Calculated properties

## monoclinic ordered Sc<sub>0.25</sub>In<sub>0.25</sub>Al<sub>0.5</sub>N (Cm, #8)
PBEsol results
transverse wave speed c<sub>T</sub> in a polycrystalline solid: 4.988 km/s
Debye characteristic temperature from elastic data: 759.1 K

## monoclinic ordered Ta<sub>0.5</sub>Nb<sub>0.5</sub>PtPd<sub>4</sub> (C2/m, #12), uniaxial [100] strain of +4.5%
HSEsol+SOC results
N(E) within ~0.4 eV of E<sub>F</sub>: 0.420 states/eV per atom

## orthorhombic CrV<sub>5</sub> (Cmmm, #65)
PBEsol results
remark: doubtful: it relaxed to a cell whose proportions differ from the given one's by over 8%
V/N: 12.6 Å^3/atom

## rhombohedral MnTa<sub>2</sub>Ti<sub>3</sub> (R-3m, #166)
SOGGA results
E<sub>f</sub>: -0.08 eV/atom

## tetragonal AuHfNiTi (P4mm, #99)
PBEsol results
E<sub>f</sub>: -0.41 eV/atom

## hexagonal AgCuGa<sub>2</sub>O<sub>4</sub> (P-6m2, #187)
r2SCAN results
V/N: 11.4 Å^3/atom

## cubic RhScZn<sub>4</sub> (F-43m, #216), uniaxial [001] strain of +2.4%
r2SCAN results
remark: without LO-TO splitting
highest Γ-point phonon frequency: 335 cm-1

## tetragonal Ge<sub>2</sub>HfO<sub>8</sub>Si (I-4m2, #119)
PET-OMat-S (machine-learned potential) results
V/N: 10.9 Å^3/atom

## hexagonal PRbZn (P-6m2, #187)
PBEsol results
remark: without LO-TO splitting
highest Γ-point phonon frequency: 321 cm-1

## Li5NbO5 (C2/m)
HSE06 results
calculated bandgap energy: 4.71 eV

## orthorhombic Mo<sub>4</sub>TaW (Amm2, #38)
r2SCAN results
average distance between Mo and its 8 nearest neighbours: 2.748 Å

## AgCd2GaSe4 (I-42m)
MACE-MPA-0 (machine-learned potential) results
stiffness matrix element C44: 19.69 GPa
maximum phonon frequency at Γ (simulation cell): 207.1 cm-1
Poisson's ratio from the Hill-averaged bulk and shear moduli: 0.353
isotropic aggregate V<sub>P</sub>: 3.367 km/s
transverse wave speed c<sub>T</sub> in a polycrystalline solid: 1.606 km/s
Debye characteristic temperature from elastic data: 177.1 K

## cubic MgPd<sub>2</sub>Zr (Fm-3m, #225)
MS-B86bl results
remark: doubtful
mean Fermi velocity ⟨v<sub>F</sub>⟩: 5.843 10⁵ m/s

## alpha-lithium iodate, P = 10 GPa
PET-MAD-S 1.6+D3(BJ) (machine-learned potential) results
V/N: 10.8 Å^3/atom
experiment: LiIO3 (P63) at ambient pressure: volume 13.44 Å³/atom (diffraction)

## AgSbTe2 (R-3m)
PBEsol results
remark: without LO-TO splitting
highest Γ-point phonon frequency: 145 cm-1

## orthorhombic ordered Ge<sub>0.5</sub>Si<sub>0.5</sub>O<sub>2</sub> (Cmmm, #65), [001], [100] shear strain component = +3%
rigid-ion Morse (force field) results
E(ε) − E(0): 5.346 meV/atom
shear stress: 6.442 GPa

## SrTe (P63/mmc), +2.4% uniaxial strain along [11-20]
r2SCAN results
lattice parameter along the a axis: 4.662 Å
lattice constant c: 8.085 Å
mass density: 4.623 g/cm3
nearest-neighbor distance averaged over all atoms: 3.371 Å
shortest Te nearest-neighbour distance: 3.371 Å
longest Te–neighbour distance in the first coordination sphere: 3.391 Å
experiment: unstrained SrTe (rock-salt, Fm-3m): density 4.83 g/cm³

## NbVCN (P-6m2)
PBEsol results
V/N: 10.0 Å^3/atom

## tetragonal AsB<sub>2</sub>N (P-4m2, #115), P = 8 GPa
r2SCAN results
lattice parameter along the a axis: 2.950 Å
lattice constant c: 4.229 Å
mass density: 4.988 g/cm3
nearest-neighbor distance averaged over all atoms: 1.759 Å
shortest B nearest-neighbour distance: 1.694 Å
longest B–neighbour distance in the first coordination sphere: 1.694 Å

## orthorhombic OTeY (Cmce, #64)
SG4 results
N(E) within ~0.4 eV of E<sub>F</sub>: 0.209 states/eV per atom

## In2GaTe2Se (P-3m1), +1.5% biaxial strain in the (11-20) plane
HSE06 results
calculated bandgap energy: 0.00 eV

## tetragonal AgGaPt<sub>2</sub> (P4/mmm, #123)
vdW-DF3-opt2 results
N(E) within ~0.4 eV of E<sub>F</sub>: 0.254 states/eV per atom

## Y3CuZn2Al3 (P-62m)
PBEsol results
N(E) within ~0.2 eV of E<sub>F</sub>: 0.544 states/eV per atom
Hill shear modulus: 50.22 GPa
E<sub>VRH</sub>: 125.5 GPa
stiffness matrix element C11: 137.0 GPa
stiffness matrix element C12: 38.53 GPa
stiffness matrix element C13: 71.20 GPa

## rhombohedral ScAlO<sub>3</sub> (scandium aluminate) (R3c, #161)
TASK results
harmonic mean of the directional hole effective masses: 1.212 m_e